## La2Co in C2/m, species: O2
r2SCAN+rVV10 results
energy liberated on incorporation of O$_{2}$: 12.48 eV per molecule
gravimetric O$_{2}$ uptake in the first step: 4.8 %

## Pd$_{2}$Bi in I4/mmm
PBEsol results
mean atomic volume: 18.1 A^3/atom

## InSbSe in Pm
optB86b-vdW results
formation energy from the elements: -0.28 eV/atom

## Cu2ZnSnS4 in Pmn21
HSE06 results
mean atomic volume: 20.2 A^3/atom
expt.: Cu2ZnSnS4 (I-4): volume 20.02 Å³/atom (293 K, diffraction)

## BaRh2Zn3 in P6/mmm
r2SCAN+rVV10 results
crystallographic density D$_{x}$: 8.04 g/cc
formation energy ΔE$_{cp}$ relative to the most competing phases: 37 meV/atom
cohesive energy (E$_{coh}$): 3.53 eV/atom
DOS at E$_{F}$: 0.25 per eV per atom

## Sc$_{2}$Au$_{2}$Tl(310) slab in P4/mbm
r2SCAN+rVV10 results
specific surface energy: 1.43 J/m2

## C40 NbSi2 in P6222
PBEsol results
formation energy from the elements: -0.66 eV/atom
expt.: formation enthalpy -0.4771 eV/atom (hexagonal, 298 K)

## La$_{3}$AlO in Pm-3m
r2SCAN+rVV10 results
mean atomic volume: 25.3 A^3/atom

## MnPd$_{7}$P$_{2}$(116) slab in I4/mmm
r2SCAN results
specific surface energy: 1.27 J/m2

## Ga$_{2}$BiP in I-42d, Mn incorporated on the Ga sublattice
r2SCAN, against HSE06's band edges results
acceptor energy level E$_{A}$ measured from the top of the valence band: 0.03 eV
depth of the deepest CTL from the closest band edge: 0.03 eV

## BiScO$_{4}$ in P2/c
r2SCAN results
lowest antisite pair formation energy: 0.80 eV

## MgCu$_{3}$(001) slab in Pmmn
r2SCAN results
work function φ: 3.88 eV

## Sr$_{4}$Al$_{6}$O$_{12}$Te in I-43m
an estimate of Ce³⁺'s light (r2SCAN+U ΔSCF and a learned potential's force constants) results
estimated Stokes shift of the Ce³⁺ emission: 0.07 eV
estimated spectral width of each of the two luminescence bands of trivalent cerium at 300 K: 107 meV

## MgHg2S3 in Imm2, P on S's site
r2SCAN+rVV10, against HSE06's band edges results
depth of the donor charge transition level from the CBM: 0.90 eV
acceptor energy level E$_{A}$ measured from the top of the valence band: 0.64 eV
depth of the deepest CTL from the closest band edge: 0.64 eV

## Rh$_{2}$Pd$_{3}$ in R-3m
a calculation of the electrons' pair interaction (RPA screening on LDA's bands, with Morel-Anderson retardation) results
renormalised Coulomb pseudopotential (phonon energy 25 meV): 0.17

## HfTi$_{2}$N$_{4}$(023) slab in Cmcm
r2SCAN results
work function φ: 5.76 eV

## AgCdGaTe$_{3}$(310) slab in C222$_{1}$
r2SCAN+rVV10 results
remark: on (310), with the saddle 0.49 eV below the gas
energy barrier for dissociative chemisorption of H$_{2}$S(g) with the chosen functional: 0.00 eV

## Sr$_{3}$Cu$_{2}$Ge$_{3}$ in Cmcm
r2SCAN results
calculated E$_{gap}$: 0.00 eV

## ScNi$_{4}$Sb$_{2}$ in P4$_{2}$/mnm
r2SCAN results
mean atomic volume: 15.2 A^3/atom

## orthorhombic Al$_{2}$W$_{3}$O$_{12}$
r2SCAN results
compression modulus: 54 GPa

## EuRhIn in Pnma
r2SCAN results
compression modulus: 78 GPa

## Bi$_{6}$MoO$_{12}$ in R-3
DD-r2SCANH with spin-orbit coupling results
calculated E$_{gap}$: 2.73 eV

## Pb$_{7}$Bi$_{4}$Se$_{13}$ in C2/m
r2SCAN results
net magnetic moment μ: 0.00 μB per atom

## monoclinic Lu$_{4}$Al$_{2}$O$_{9}$, Cl in an interstitial position
r2SCAN results
remark: with the framework broken
E$_{bind}$ (single Cl interstitial): -1.56 eV

## ScRhZn in I4mm
r2SCAN results
crystallographic density D$_{x}$: 7.41 g/cc
formation energy ΔE$_{cp}$ relative to the most competing phases: 110 meV/atom
cohesive energy (E$_{coh}$): 4.34 eV/atom
DOS at E$_{F}$: 0.42 per eV per atom

## AsTeS$_{2}$ in P1
r2SCAN results
effective static dielectric constant seen by a point charge: 6.5

## ZrRuSi(0001) slab in P-62m
the study of adsorption in HSE06 (starting from r2SCAN's structures) results
ΔE_H* (HSE06): -1.186 eV

## Li$_{2}$(BF$_{4}$)F in C2/c
r2SCAN results
crystallographic density D$_{x}$: 1.91 g/cc
formation energy ΔE$_{cp}$ relative to the most competing phases: 25 meV/atom
cohesive energy (E$_{coh}$): 4.83 eV/atom

## Hf2MnIr in Fm-3m
PBEsol results
mean atomic volume: 16.1 A^3/atom

## Cu$_{2}$ZnSiTe$_{2}$Se$_{2}$(110) slab in C2
r2SCAN+rVV10 results
specific surface energy: 0.51 J/m2

## Ca$_{8}$Mg$_{8}$(AsO$_{4}$)$_{7}$(SeO$_{4}$)F$_{8}$ in C2
r2SCANh results
mean atomic volume: 12.1 A^3/atom

## sanmartinite (ZnWO$_{4}$)
r2SCAN+rVV10 results
shear modulus μ: 60 GPa
Young modulus: 161 GPa